First-principles data

r2SCAN gives NiTi3S6 [R-3] a formation energy of -1.40 eV/atom.

PBEsol, quasi-harmonic to first order gives NbWB2 [Amm2] a mean linear thermal expansion at 300 K by PBEsol of 5.2 10⁻⁶/K, a mean linear thermal expansion from 300 to 1000 K by PBEsol of 6.4 10⁻⁶/K and a mean Grüneisen parameter at 300 K by PBEsol of 1.68.

r2SCAN gives ZnCN2 [P42/mmc] a formation energy of -0.10 eV/atom.

r2SCAN predicts that Pb3BiCuSnTe6 [P63] has a volume of 34.6 Å³/atom.

vdW-DF-cx gives Pb4Bi2Se [R-3m] a density of 9.76 g/cm³, an energy above competing phases of 86 meV/atom and a states at Fermi level of 0.11 per eV per atom.

r²SCAN with the coupling to phonons predicts that RaSr4 [I4/m] has a Sommerfeld coefficient γ in r2SCAN of 19.78 mJ/(mol K²).

r2SCAN predicts that SrAgP [P63/mmc] has a volume of 23.3 Å³/atom. Experimentally, it has a volume of 23.09 Å³/atom (diffraction).

r2SCAN gives AuCd3 [Pm-3m] a volume of 19.7 Å³/atom. Experimentally, AuCd3 (P63cm) has a volume of 20.38 Å³/atom (diffraction).

an independent-particle absorption spectrum (r²SCAN, shifted to HSE06's gap) predicts that cubic double perovskite Ba2CaMoO6 has a birefringence at 589 nm of 0.000, a refractive index at 589 nm of 2.22 and a calculated height of the onset of absorption above the band gap of 0.41 eV.

r²SCAN+rVV10 gives NaBBr4 [I-42m] a density of 3.60 g/cm³, an energy above competing phases of 21 meV/atom and a cohesive energy of 3.18 eV/atom.

the Bethe-Salpeter equation (on r²SCAN's bands) gives CsB(OH)4·2H2O [Cc] (gap: G0W0) a binding energy of the lowest singlet exciton by the Bethe-Salpeter equation of 1.131 eV, a height of the first bright exciton above the lowest singlet of 529 meV, a separation of the lowest singlet from the first that isn't dark of 0.000 meV, a total oscillator strength of the first bright exciton of 0.74 per nm³, a best-polarised oscillator strength of the first bright exciton of 2.2 per nm³ and a height of the lowest singlet exciton above the lowest triplet of 143.7 meV.

r2SCAN gives NaHgP [P63mc] a formation energy of -0.28 eV/atom.

r²SCAN+rVV10 predicts that ordered CsI2.5Br0.5 [Cm] has a calculated band gap of 1.59 eV.

r2SCAN predicts that Sb2O3(TeO3) [P21] has a volume of 15.1 Å³/atom.

r2SCAN gives LiMnB4 [Immm] a magnetic moment of 0.00 μB/atom.

r²SCAN, of the electrons alone, at long wavelengths gives NaSbTe2 [R-3m] a birefringence of 1.357 and a refractive index of 3.770.